DFT results

Q: What does r²SCAN give for Pa$_{3}$O$_{8}$ (P$\bar{6}$2m)?
A: The energy of formation is -3.56 eV/atom.

Task: estimate the r²SCAN result for InPd$_{6}$Fe (P4/mmm).
Answer: states at the Fermi level per eV per atom of its element (Fe 3d) 0.38, states at the Fermi level per eV per atom of its element (Pd 4d) 0.55, states at the Fermi level per eV per atom of its element (In 5s) 0.12 and states at the Fermi level per eV per atom of its element (In 5p) 0.16

Task: estimate the r²SCAN result for IrRhNiHf (Pmmm).
Answer: states at Fermi level with spin-orbit coupling 0.75 per eV per atom and cohesive energy with spin-orbit coupling 6.26 eV/atom

Task: estimate the GW (G0W0 from r²SCAN) result for magnesium heptaboride (Imma).
Answer: calculated band gap 2.30 eV
Experiment gives it a band gap of 1.9 eV (single crystal, UV-vis spectroscopy).

Q: What does r²SCAN+rVV10 give for SnUF$_{6}$ (P2/c)?
A: The magnetisation is 0.19 T.

Q: What does r²SCAN+rVV10 give for C$_{11}$H$_{11}$ClN$_{2}$O$_{3}$ (P$\bar{1}$)?
A: The mean electron mass is 5.70 m_e.

Task: estimate the r²SCAN result for Sn$_{2}$Pd$_{3}$Rh (Pmc2$_{1}$).
Answer: interband ε2 (0.5 eV) 56, interband ε2 (0.75 eV) 64, interband ε2 (1 eV) 53, interband ε2 (1.25 eV) 34, interband ε2 (1.5 eV) 26 and interband ε2 (2 eV) 18

Task: estimate the r²SCAN result for NiFe$_{2}$Mn (I4/mmm).
Answer: mean interband ε2 from 800 to 2500 nm 29

Q: What does r²SCAN give for Al$_{8}$Zn$_{3}$Ir$_{2}$ (Cmmm)?
A: The mean Bader charge (Ir) is -4.73 e, the mean Bader charge (Zn) is -1.11 e and the mean Bader charge (Al) is 1.60 e.

Task: estimate the r²SCAN result for Al$_{3}$IrTi$_{2}$ (P6$_{3}$/mmc).
Answer: energy of formation -0.71 eV/atom

Q: What does r²SCAN give for Ga$_{2}$Pd$_{4}$MgLa (R$\bar{3}$m)?
A: The width of hyperbolic range is 0.00 eV and the mean interband ε2 from 800 to 2500 nm is 43.

Q: What does r²SCAN give for MoO3 (P6/mmm)?
A: The bulk over shear modulus is 1.58, the longitudinal sound speed is 9.00 km/s, the transverse sound speed is 5.27 km/s, the mean sound speed is 5.84 km/s, the Debye temperature is 707 K and the minimum lattice thermal conductivity is 1.8 W/(m K).
Experiment gives MoO3 (Pnma) a Debye temperature of 340 K (calorimetric, specific heat).

Task: estimate the r²SCAN result for Sn$_{6}$Rh$_{4}$Zr (I$\bar{4}$2m).
Answer: mean interband ε2 from 800 to 2500 nm 24

Q: What does r²SCAN+rVV10 give for RbGeH2 (C2)?
A: The electron density of states mass is 0.68 m_e, the effective density of conduction states at 300 K is 1.4e+19 per cm³, the distance to the next conduction band is 0.68 eV, the hole mass is 2.6 m_e, the hole density of states mass is 3.2 m_e and the effective density of valence states at 300 K is 1.4e+20 per cm³.

Q: What does r²SCAN give for Cu$_{2}$Pt$_{9}$Nb (P4/mmm)?
A: The states at Fermi level with spin-orbit coupling is 1.00 per eV per atom and the cohesive energy with spin-orbit coupling is 5.36 eV/atom.

Task: estimate the r²SCAN result for Ga$_{4}$Ag$_{4}$Ba$_{3}$ (Immm).
Answer: plasma frequency 3.63 eV, rms Fermi velocity 4.54 ×10⁵ m/s, resistivity times mean free path 18.1 ×10⁻¹⁶ Ω m², lowest plasma frequency 2.67 eV, highest plasma frequency 4.10 eV and resistivity times mean free path along best axis 13.7 ×10⁻¹⁶ Ω m²